First-principles data

[LDA] CdPSe3 [R-3], biaxially strained by -1% in the (0001) plane: calculated bandgap = 1.04 eV; vs expt.: unstrained CdPSe3 (rhombohedral, R-3): band gap = 2.28 eV
[PBEsol] InPt2P [Pmn21], -1% strain applied along the [001] axis: N(E) within ~0.2 eV of E_F = 0.320 states/eV per atom, strain-induced change in total energy = 0.731 meV per atom, tension-positive uniaxial stress = -1.401 GPa
[LDA] Hg4SSe2Te [P3m1]: E_form = -0.21 eV atom⁻¹
[PW91] Sn3Ge5 [P3m1], +2.25% strain along [11-20], no Poisson relaxation: N(E) within ~0.2 eV of E_F = 0.114 states/eV per atom
[rev-vdW-DF2] B2Te3 [R-3c]: average electron effective mass = 0.19 m₀
[r2SCAN+rVV10] GeSn3C4 [Pmm2]: theoretical density = 6.337 g/cc, average nearest-neighbor distance = 2.008 angstrom, a = 2.683 angstrom, lattice parameter b = 2.985 angstrom, lattice parameter c = 15.60 angstrom, mean first-shell distance at the Sn site = 2.849 angstrom
[GW (G0W0 from PBE)] TaNbO5 [Pm]: calculated smallest direct gap = 3.748 eV
[PBE] A15 IrTi3 [Pm-3n], -2.4% strain along [111], no Poisson relaxation: lowest optical phonon frequency at Γ (imaginary shown as negative) = 119.5 cm⁻¹
[PBE+D3(BJ)] ZrBr3 [P63/mcm], biaxially strained by +1.6% in the (11-20) plane: strain-induced change in total energy = 2.495 meV per atom, average in-plane stress (tensile positive) = 0.781 GPa
[MACE-MPA-0 (machine-learned potential)] SnZnCu2Se4 [I-42m], biaxially strained by +3% in the (001) plane: mean atomic volume = 24.4 Å³/atom; vs expt.: unstrained SnZnCu2Se4 (I-42m): volume = 22.93 Å³/atom (diffraction)
[PW91] HfZrCN [P2/m], P2/m order with 25% unlike pairs (remark: doubtful: it includes the strain energy of another functional's geometry): E_form = -1.44 eV atom⁻¹
[LAK] AlMn [Pm-3m]: total magnetic moment per atom = 1.75 μB/atom
[PBE] AlYN2 [P3m1]: bulk modulus B_0 = 130 GPa
[PBE] CdZn2O3 [Imm2]: mean atomic volume = 13.8 Å³/atom
[LDA (VWN)] GeSnO4 [Cmmm], +3% strain along [010], no Poisson relaxation: calculated smallest direct gap = 0.671 eV
[PBE] Cr11VDy [Imm2]: a = 4.757 angstrom, lattice parameter b = 8.688 angstrom, lattice parameter c = 8.329 angstrom
[PBE] Ti2MgBaO6 [Pmm2]: static k value = 16.1
[rev-vdW-DF2] PbGeCSe [R3m]: mean atomic volume = 20.0 Å³/atom
[PBEsol] K6O2BrI [P4/mmm] (remark: doubtful: it includes the strain energy of another functional's geometry): E_form = -1.36 eV atom⁻¹
[PBEsol] Co2Ba4P3Cl3 [C2/m]: total magnetic moment per atom = 0.30 μB/atom
[r²SCAN] ZrNCl, sheet, +1.5% uniaxial strain in its plane, at right angles to a shortest lattice vector, other dimensions held: ionization energy = 6.99 eV
[PBE] ZnNaHF2 [Pmmm], at p = 5 GPa: a = 3.184 angstrom, lattice parameter b = 2.935 angstrom, lattice parameter c = 5.735 angstrom, theoretical density = 3.947 g/cc, average nearest-neighbor distance = 2.007 angstrom, mean distance between the fluorine site and the 2 closest atoms = 2.171 angstrom
[PBE] cubic perovskite PbSnO3 [Pm-3m], at 3 GPa: a = 4.088 angstrom, theoretical density = 9.085 g/cc, average nearest-neighbor distance = 2.214 angstrom, distance from tin to the closest atom in its first coordination shell = 2.044 angstrom, longest Sn–neighbour distance in the first coordination sphere = 2.044 angstrom, relative volume change = -1.910 %; vs expt.: PbSnO3 (phase not stated) at ambient pressure: density = 8.1 g/cm³
[PBEsol] Zn3MgO4 [P3m1], -3% strain along [0001], no Poisson relaxation: strain-induced change in total energy = 6.814 meV per atom, tension-positive uniaxial stress = -5.740 GPa
[r²SCAN] ScBa2SbO6 [P4/mmm]: average electron effective mass = 0.39 m₀
[PBE] In2SeS, sheet, +4.8% uniaxial strain along a shortest lattice vector (remark: doubtful): ionization energy = 6.05 eV
[PBEsol] Li2CoGeO4 [P2/m]: mean distance between the germanium site and the 6 closest atoms = 1.932 angstrom
[HSE06@PBE] Zn8S7Se [Pm], +1.5% strain applied along the [010] axis: calculated bandgap = 2.91 eV
[PW91] ZnMgO2 [P3m1], biaxially strained by -0.5% in the (0001) plane: mean atomic volume = 12.2 Å³/atom
[PBEsol] hcp In [P63/mmc]: N(E) within ~0.2 eV of E_F = 0.476 states/eV per atom
[PBEsol] Mn3CrGe4 [R3], -2.4% strain applied along the [0001] axis: total magnetic moment per atom = 0.82 μB/atom
[r²SCAN] PtZrSi [F-43m]: G_H = 69.54 GPa, isotropic Young's modulus in the Voigt–Reuss–Hill (VRH) scheme = 183.1 GPa, single-crystal elastic constant C11 = 241.4 GPa, single-crystal elastic constant C12 = 128.3 GPa, single-crystal elastic constant C44 = 79.85 GPa